DFT results

compound, space group, system, functional, remark, result, experiment
FeSnSe₃, I-4m2, -, r2SCAN+rVV10, -, volumetric mass density 5.77 g/cm3; energy relative to competing phases 343 meV/atom; cohesive energy (E_coh) 3.38 eV per atom; N(E_F) 0.43 per eV per atom, -
Mg₂ScNbO₆, R3, -, DFT (r2SCAN), -, V/N 11 Å³ per atom, -
Cu2NbO3, P21/m, -, DFT (r2SCAN), -, E_f -1.7 eV per atom, -
Os₃IrB₄, P-6m2, -, DFT (r2SCAN), -, E_f -0.2 eV per atom, -
Al₂Ge₂O₇, P-1, -, DFT (r2SCAN), -, V/N 9 Å³ per atom, Al2Ge2O7 (C2/c): volume 11.39 Å³/atom (diffraction)
BaCr₂Te₄, Pmmn, -, DFT (r2SCAN), the magnetic order is undecided, magnetic moment 0.0 μB/atom, -
SrZnAl2S5, C2/m, -, DFT (r2SCAN), -, calculated E_g (direct) 3.79 eV, -
Y2Rh5AlB2, P4/mbm, -, DFT (r2SCAN), -, shear elastic modulus 91 GPa; E-modulus 235 GPa, -
ScSbS₃, Pnma, -, r2SCAN+rVV10, -, V/N 24 Å³ per atom, -
NpPd₂Sb, P6₃/mmc, -, r2SCAN+rVV10, -, volumetric mass density 11.43 g/cm3; energy relative to competing phases 51 meV/atom; cohesive energy (E_coh) 4.88 eV per atom; N(E_F) 0.51 per eV per atom, -
TiW, Pm-3m, -, DFT (r2SCAN), -, E_f 0.1 eV per atom, -
Re₃MnC, P6₃mc, "double counting: fixed, bands: r2scan, kelvin: 600", "r2SCAN+DMFT at 600 K with a fixed double counting, paramagnetic", -, DMFT bandgap E_g in the PM phase 0.0 eV; DMFT local moment m_loc on long timescales 1.25 Bohr magnetons; DMFT instantaneous local magnetic moment 2.46 Bohr magnetons, -
Ac₂W₂O₇, I4₁/a, -, r2SCAN+U, -, calculated E_g (direct) 1.47 eV, -
beta-NaFeO2-type MgSiN₂, -, (2 1 0) surface plane, DFT (r2SCAN), may be polar, surface energy 2.3 J/m2, -
Cs3K7BaSb4, R3m, -, the RPA on formation and cohesion (on r2SCAN's orbitals), -, RPA-calculated E_form -0.62 eV per atom, -
FeSiN₂, Pna2₁, element: Fe, r2SCAN+U+V (U and V by linear response), -, maximum local magnetic moment (r2SCAN+U+V) 3.35 Bohr magnetons, -